First-principles data

We ran r2SCAN+U+rVV10 on CoO2 in #165 and found that its mean atomic volume is 10 Å³/atom. When CoO2 (Cm) is measured, the volume is 10.12 Å³/atom (diffraction).
We ran r2SCAN on LiLa4AlO8 in #65 and found that its mean atomic volume is 13 Å³/atom.
We ran r2SCAN+rVV10 on Zr6TlAl6C9Sb2 in #164 (spin-paired calculation) and found that its mean atomic volume is 15 Å³/atom.
We ran r2SCAN+rVV10 on PbSnTe2 in Pmc21 and found that its mean atomic volume is 33 Å³/atom.